Computed values

Nb8Sr8O24N (space group Pmm2), nonmagnetic calculation by r2SCAN => volume 12.9 Å^3/atom
SnPt24Ca7O48 (space group Cmmm) by r2SCAN => volume 11.9 Å^3/atom
full-Heusler AlFeCo2 by r2SCAN => volume 11.3 Å^3/atom
NaBO2 (space group R-3c) by r2SCAN => volume 10.7 Å^3/atom; vs expt.: volume = 11.08 Å³/atom (diffraction)
BeP2 (space group P21/c) by r2SCAN => volume 16.3 Å^3/atom
ErNaCl4 (space group P2/c) by r2SCAN => volume 26.9 Å^3/atom
Zn3Te2Se (space group Cc) by r²SCANh => volume 26.5 Å^3/atom
Pd2LiSb2 (space group C2/m) by r2SCAN => volume 19.6 Å^3/atom
BaAg3Al5 (space group Cmcm) by r2SCAN => volume 20.9 Å^3/atom
LiNi5Ge3 (space group P63/mcm) by r2SCAN => volume 11.8 Å^3/atom
Ir2La4Cl (space group R-3m) by r2SCAN => volume 31.6 Å^3/atom
Ba3Zn3(TeO6)(PO4)2 (space group P321) by r2SCAN => volume 14.3 Å^3/atom; vs expt.: volume = 14.28 Å³/atom (293 K, diffraction)
ZnSrGe2 (space group Cmcm) by r2SCAN => volume 22.1 Å^3/atom
TiZr4Pb5O15 (space group Cm) by r²SCAN+rVV10 => volume 14.2 Å^3/atom
AlMgLa3SrO8 (space group Amm2) by r2SCAN => volume 13.2 Å^3/atom
FeTa8 (space group I4/mmm) by r2SCAN => volume 17.3 Å^3/atom
Ni5GeAs (space group P63cm) by r2SCAN => volume 11.6 Å^3/atom
Cu63In (space group Fm-3m), no spin by r2SCAN => volume 11.6 Å^3/atom
InYTe2 (space group R-3m) by r2SCAN => volume 34.1 Å^3/atom
CaCu2Ga2 (space group I4/mmm) by r2SCAN => volume 17.4 Å^3/atom
Cd2GeO4 (space group R-3) by r2SCAN => volume 14.9 Å^3/atom; vs expt.: Cd2GeO4 (Pnma): volume = 13.54 Å³/atom (diffraction)
ZnK2GeS4 (space group I-4) by r2SCAN => volume 25.1 Å^3/atom
AlGa2InO6 (space group Pna21) by r2SCAN => volume 10.8 Å^3/atom
beta-Sn (space group I41/amd) by HSE06 => volume 27.3 Å^3/atom; vs expt.: volume = 27.06 Å³/atom (298 K, diffraction)
Pb3O2Br2 (space group Pnma) by r²SCAN+rVV10 => volume 25.1 Å^3/atom; vs expt.: volume = 25.20 Å³/atom (diffraction)
PdMg15S16 (space group Im-3m) by r²SCANh => volume 17.5 Å^3/atom
CoSrAsH (space group P4/nmm) by r2SCAN => volume 17.0 Å^3/atom
Zn2TeSe (space group P-4m2) by r²SCAN+rVV10 => volume 25.2 Å^3/atom
AgZnAl (space group P3m1) by r2SCAN => volume 15.8 Å^3/atom
ZrPdSn (space group F-43m) by r²SCANh => volume 21.3 Å^3/atom; vs expt.: volume = 21.05 Å³/atom (diffraction)
Ni2BeSi (space group Fm-3m) by r2SCAN => volume 9.8 Å^3/atom
AlGaMn2 (space group Pmmm) by r2SCAN => volume 14.0 Å^3/atom